Calculated properties

Ti2Te in P63/mmc was studied in TM, where its density of electronic states g(E) within roughly 0.2 eV on either side of the Fermi level equals 0.607 states/eV per atom.
Within PBEsol, Ba2CoLaO6 in Fm-3m, No. 225 is found to have a density of electronic states g(E) within roughly 0.2 eV on either side of the Fermi level of 0.530 states/eV per atom, a degree of spin polarisation around E_F of -99.29 % and a largest local spin magnetic moment μ_spin of 1.370 μB.
TiPt2SSe5 in P3m1 was studied in r2SCAN+D3(BJ), where its density of electronic states g(E) within roughly 0.2 eV on either side of the Fermi level equals 0.135 states/eV per atom.
Within PBEsol, BaIr in R-3m, No. 166 is found to have a density of electronic states g(E) within roughly 0.2 eV on either side of the Fermi level of 1.420 states/eV per atom and a ⟨v_F⟩ of 2.597 10⁵ m/s.
Within vdW-DF-C09, PdAu6Ga in I4/mmm is found to have a density of electronic states g(E) within roughly 0.2 eV on either side of the Fermi level of 0.311 states/eV per atom.
Within LDA, As2W in C2/m, No. 12 is found to have a density of electronic states g(E) within roughly 0.2 eV on either side of the Fermi level of 0.382 states/eV per atom.
In3Mn2 in P4/m, No. 83 was studied in PBEsol (remark: not the ground state), where its density of electronic states g(E) within roughly 0.2 eV on either side of the Fermi level equals 0.601 states/eV per atom, its degree of spin polarisation around E_F equals -28.57 %, its Voigt–Reuss–Hill shear modulus equals 32.88 GPa, its modulus of elasticity (Hill average) equals 85.62 GPa, its single-crystal elastic constant C11 equals 113.5 GPa and its single-crystal elastic constant C12 equals 56.24 GPa.
CGe4Si4Sn in I-4m2, No. 119 was studied in HSE06, where its density of electronic states g(E) within roughly 0.2 eV on either side of the Fermi level equals 0.066 states/eV per atom.
Within PBEsol, Co2B in I4/mcm (+0.5% uniaxial strain along [110]) is found to have a density of electronic states g(E) within roughly 0.2 eV on either side of the Fermi level of 1.058 states/eV per atom, a degree of spin polarisation around E_F of -49.35 %, a largest local spin magnetic moment μ_spin of 0.958 μB, an energy relative to the unstrained structure of 0.215 meV/atom and a uniaxial stress σ (positive in tension) of 1.495 GPa. In experiments on unstrained Co2B (tetragonal CuAl2-type, I4/mcm), the ordered moment is 0.8 μB (for Co).
D022 NbPd3 (-2.4% equibiaxial strain in (001)) was studied in SCAN (remark: doubtful: the average over energy may be far from the value at the Fermi level itself, and can even change the other way), where its density of electronic states g(E) within roughly 0.2 eV on either side of the Fermi level equals 0.440 states/eV per atom.
Within r2SCAN, Ir2Si2U in P4/nmm, No. 129 (remark: not the ground state; doubtful: the cell isn't fully relaxed) is found to have a density of electronic states g(E) within roughly 0.2 eV on either side of the Fermi level of 0.869 states/eV per atom, a degree of spin polarisation around E_F of 57.19 % and a largest local spin magnetic moment μ_spin of 2.264 μB. In the lab, Ir2Si2U (P4/nmm) shows an ordered moment of 0.1 μB (for U, neutron diffraction).
Within PBEsol, ordered Ta0.5Nb0.5Ir3 in P-6m2, No. 187 (+4.5% biaxial (0001) strain at constant perpendicular cell length) is found to have a density of electronic states g(E) within roughly 0.2 eV on either side of the Fermi level of 0.441 states/eV per atom, an energy relative to the unstrained structure of 133.6 meV/atom and an average of the two in-plane principal stresses (tension taken as positive) of 28.79 GPa.
BaPt2As in I-42d was studied in BEEF-vdW, where its density of electronic states g(E) within roughly 0.2 eV on either side of the Fermi level equals 0.306 states/eV per atom.
Within optB88-vdW, kotulskite (PdTe) in P63/mmc is found to have a density of electronic states g(E) within roughly 0.2 eV on either side of the Fermi level of 0.556 states/eV per atom, a ⟨v_F⟩ of 5.432 10⁵ m/s, a Voigt–Reuss–Hill shear modulus of 20.42 GPa, a modulus of elasticity (Hill average) of 57.04 GPa, a single-crystal elastic constant C11 of 121.0 GPa and a single-crystal elastic constant C12 of 88.55 GPa.
1T-PdTe2 (shear strain of +1.5% between the [0001] and [1-100] directions) was studied in r2SCAN+SOC, where its density of electronic states g(E) within roughly 0.2 eV on either side of the Fermi level equals 0.474 states/eV per atom, its ⟨v_F⟩ equals 5.920 10⁵ m/s, its energy relative to the unstrained structure equals 0.168 meV/atom and its τ_shear equals 0.153 GPa.
Within HSE06, NbV5 in Cmmm, No. 65 (-1.5% biaxial (001) strain at constant perpendicular cell length) is found to have a density of electronic states g(E) within roughly 0.2 eV on either side of the Fermi level of 1.166 states/eV per atom, an energy relative to the unstrained structure of 8.244 meV/atom and an average of the two in-plane principal stresses (tension taken as positive) of -6.683 GPa.